Computed values

According to PET-MAD-S 1.6 (machine-learned potential), rhombohedral ordered Hf₀.₅Zr₀.₅Ge in No. 166 (remark: without LO-TO splitting) has a highest optical phonon frequency at Γ of 239 cm-1.
According to DFT-PBEsol, monoclinic Cd₄Hg₂S₃TeSe₂ in No. 8 (-3.6% biaxial strain in the (001) plane, other dimensions held) (remark: without LO-TO splitting) has a highest optical phonon frequency at Γ of 317 cm-1.
According to BEEF-vdW, rhombohedral gallium(II) sulfide (GaS) in No. 166 (remark: without LO-TO splitting) has a highest optical phonon frequency at Γ of 348 cm-1. When GaS (3R rhombohedral R-3m) is measured, the highest zone-centre phonon is 362 cm⁻¹ (film, Raman).
At the DFT-PBEsol level, Mg3HgTe4 in P-43m (+1.5% uniaxial strain along [001]) (remark: without LO-TO splitting) shows a highest optical phonon frequency at Γ of 265 cm-1.